Calculated properties

CaOSeZn (P6_3mc) was studied in r²SCAN, where its enthalpy of formation equals -2.01 eV atom⁻¹.
CaCdN (P4/nmm) was studied in PBE, where its enthalpy of formation equals -0.41 eV atom⁻¹.
Within r2SCAN+rVV10, CsPO3 (cesium metaphosphate) (P2_1/c) is found to have an enthalpy of formation of -2.48 eV atom⁻¹. As measured, it has a formation enthalpy of -1241 kJ/mol, or -2.573 eV/atom (298.15 K, National Bureau of Standards evaluation).
Within r2SCAN+D4, ILaO4 (Pc) is found to have an enthalpy of formation of -1.90 eV atom⁻¹.
Within r²SCAN, BaF5La (Cm) is found to have an enthalpy of formation of -4.36 eV atom⁻¹.
LuTc2Si2 (I4/mmm) was studied in r²SCAN, where its enthalpy of formation equals -0.62 eV atom⁻¹.
Within r2SCAN+rVV10, MnBr3 (P-1) is found to have an enthalpy of formation of -0.94 eV atom⁻¹.
CMg3Ti (P4/mmm) was studied in r²SCAN, where its enthalpy of formation equals -0.20 eV atom⁻¹.
Within r²SCAN, CFO3Tl3 (P6_3/m) is found to have an enthalpy of formation of -1.39 eV atom⁻¹.
Fe4LiP4Sr (P4/mmm) was studied in PBEsol, where its enthalpy of formation equals -0.80 eV atom⁻¹.
CuKLa2S3Te (R3m) was studied in r²SCAN, where its enthalpy of formation equals -1.80 eV atom⁻¹.
PbS (lead sulfide) (Cmcm) was studied in rev-vdW-DF2, where its enthalpy of formation equals -0.56 eV atom⁻¹. As measured, PbS (Fm-3m) has a formation enthalpy of -100 kJ/mol (298 K).